CrSb2 [Pnnm] by rVV10 => a-axis length 6.066 Å, b-axis lattice constant 6.967 Å, unit cell dimension c 3.374 Å; vs experimental value: a = 6.034, b = 6.866, c = 3.266 Å (polycrystal, X-ray diffraction, on the paper's own axes)